Computed values

Ga1 H5 K2 (space group P4/mmm, No. 123) by PBEsol+D3(BJ) -> cell volume per atom 14.1 Å^3/atom
α-quartz SiO2 (space group P3221, No. 154), +1% biaxial strain in the (0001) plane by r²SCAN -> cell volume per atom 12.8 Å^3/atom [expt.: unstrained SiO2 (P3121): volume 12.58 Å³/atom (diffraction)]